Calculated properties

willemite-II Si3N4 (space group I-43d) / MACE-MPA-0 (machine-learned potential) (remark: without LO-TO splitting) / highest optical phonon frequency at Γ: 919 cm-1 [experiment: Si3N4 (beta, P63/m): highest zone-centre phonon 1045 cm⁻¹ (ceramic, 300 K, micro-Raman)]
W2NbC3 (space group P-3m1) / MACE-MPA-0 (machine-learned potential) (remark: without LO-TO splitting) / highest optical phonon frequency at Γ: 522 cm-1
rhombohedral ZnSiN2 (space group R3m) / GW (G₀W₀@PBE) / theoretical minimum direct band gap: 1.778 eV
cubic LiLaHfTiO6 (space group F-43m) / LDA / theoretical minimum direct band gap: 2.316 eV
cubic NiPt (space group Pm-3m) / PBEsol / mean atomic volume: 13 A^3/atom
hexagonal Pt4GeSi (space group P-6) / LAK (remark: doubtful: it includes the strain energy of another functional's geometry) / formation energy from the elements: -0.5 eV per atom
chalcopyrite CuBSe2 / r2SCAN / mean atomic volume: 17 A^3/atom
orthorhombic WTi2VO8 (space group C222) / PBE / net magnetization: 0.2 μ_B/atom
GaSe, sheet / PBEsol / E_vac − E_CBM: 3.9 eV
orthorhombic Pb2ZrHfO6 (space group Pmm2) / PBE / effective mass of electrons: 0.31 m_e
NiIn2 (space group P-3m1) / PBE / formation energy from the elements: 0.1 eV per atom
hexagonal TiWAlC (space group P-6m2), at p = 8 GPa / PBEsol / a: 2.961 Å / cell length c: 13.38 Å / calculated density: 8.848 g/cm^3 / average nearest-neighbor distance ⟨dNN⟩: 2.242 Å / average distance from the Ti site to its 3 nearest neighbors: 2.053 Å
tetragonal SrCl2 (space group I41/amd) / PBEsol / mean atomic volume: 36 A^3/atom [experiment: SrCl2 (Fm-3m): volume 28.23 Å³/atom (diffraction)]
δ-LiAlO2 / TPSS / mean atomic volume: 8 A^3/atom [experiment: LiAlO2 (P41212): volume 10.52 Å³/atom (diffraction)]
tetragonal YLuIn2O6 (space group I-42m) / PBE / hole eff. mass (directional harmonic avg.): 0.794 m_e
rhombohedral PbSnCTe (space group R3m), [11-20] axis strained uniaxially by +3% / rev-vdW-DF2 (remark: doubtful) / E_strain: 3.605 meV/atom